Calculated properties

Compound, Symmetry, measured, Functional, Volume [Å³ per atom]
ZnCd7S2Se4Te2, Imm2, -, r²SCAN, 28.7
tetragonal HfVGe, P4/nmm, -, r²SCAN, 16.4
monoclinic Sc8AlInSe2S4, C2/m, -, HISS, 19.6
YRu2, P63/mmc, -, GGA-PBEsol, 17.2
orthorhombic RuCo3Ni3Zn, Fmm2, -, MACE-MPA-0 (machine-learned potential), 11.7
monoclinic NbW2S5Te, Cm, -, r2SCAN+D3(BJ), 19.7
tetragonal calcium carbide, P42/mnm, CaC2 (P-1): volume = 16.32 Å³/atom (diffraction), PET-OMAD-S (machine-learned potential), 16.9
triclinic Y4SeS4, P-1, -, MACE-MPA-0 (machine-learned potential), 24.6
monoclinic NbW3Co2Ni2Ge4, Pm, -, GGA-PBEsol, 13.3
tetragonal VPd, P4/mmm, -, MEAM (force field), 14.4
La3Pt2NiIn3, P-62m, -, r²SCAN, 23.5
monoclinic Sc8SnSiGe2S4, C2/m, -, r²SCAN, 20.0